Crystal & Space group & System & lab value & Method & Remark & Result \\
\hline
LaYO2BrI & Imm2, No. 44 & - & - & HSE06+D3(BJ) & - & volume per atom 21.8 Å^3/atom \\
eta-AuSn4 & Ccce & +1.6% uniaxial strain along [001] & - & HSE12+SOC & - & N(E) within ~0.2 eV of EF 0.373 states/eV per atom; strain energy per atom 1.460 meV per atom; stress along the uniaxial loading direction (positive for tension) 1.235 GPa \\
Na2LiTlI4 & Cmmm & - & - & DFT-PBEsol & - & volume per atom 33.0 Å^3/atom \\
Pt9CdIn2 & P-3m1, No. 164 & - & - & PET-OMAD-S (machine-learned potential) & - & shear modulus (VRH average) 58.39 GPa; E_VRH 159.5 GPa; highest Γ-point phonon frequency of the simulation cell 185.1 cm-1; mixing energy relative to Pt3In and Pt3Cd in the Pm-3m structure 2.161 meV per atom; Voigt-Reuss-Hill Poisson ratio ν_VRH 0.366; polycrystalline P-wave velocity 3.883 km s⁻¹ \\
Ca5B3O9F & Cm, No. 8 & +1.5% uniaxial deformation along [010], cell otherwise fixed & - & DD-r²SCANH & - & calculated bandgap energy 8.02 eV \\
Sn4Ge7Si & P3m1, No. 156 & -3% (0001) biaxial strain & - & DFT-r2SCAN & - & volume per atom 25.2 Å^3/atom \\
WFe3Si2 & P4/mmm, No. 123 & under uniaxial strain of -0.75% in the [100] direction & - & DFT-r2SCAN & - & c lattice constant 8.999 angstrom; density 10.25 g/cm3; mean nearest-neighbour distance 2.380 angstrom; minimum distance from Fe to its nearest neighbors 2.323 angstrom; d_max from Fe to its first coordination shell 2.720 angstrom; mean lateral strain ε_lat 0.185 % \\
LiBeP & P4/nmm, No. 129 & under uniaxial strain of +1.5% in the [001] direction & - & DFT-PBEsol & - & calculated direct band gap 1.521 eV \\
ordered Cd0.75Hg0.25Se0.5S0.25Te0.25 & Cm, No. 8 & - & - & DFT-r2SCAN & - & d_max from Se to its first coordination shell 2.693 angstrom \\
CsKS & R-3m, No. 166 & - & - & DFT-PBEsol & doubtful & hole effective mass mh* harmonically averaged over directions 3.015 m0 \\
Zr3Au & P4/mmm, No. 123 & - & Zr3Au (Pm-3n): volume 20.64 Å³/atom (diffraction) & DFT (LDA) & - & volume per atom 20.3 Å^3/atom \\
La4N2S3 & C2/c, No. 15 & - & - & rev-vdW-DF2 & - & calculated direct band gap 1.792 eV \\
ordered Mg0.5Zn0.25Cd0.25Te & Pm, No. 6 & +2.4% (001) biaxial strain & - & DFT-PBEsol & - & strain energy per atom 6.949 meV per atom; average in-plane stress (tensile positive) 1.434 GPa \\
PtAg2Zn3 & P4/mmm & - & - & DFT-HSE06 & without LO-TO splitting & highest optical phonon frequency at Γ 191 cm-1 \\
PtF3 & R-3c & - & - & TPSS & - & N(E) within ~0.2 eV of EF 0.656 states/eV per atom \\
KInS2 & R3m, No. 160 & - & - & DFT-HSE06 & - & calculated direct band gap 3.068 eV \\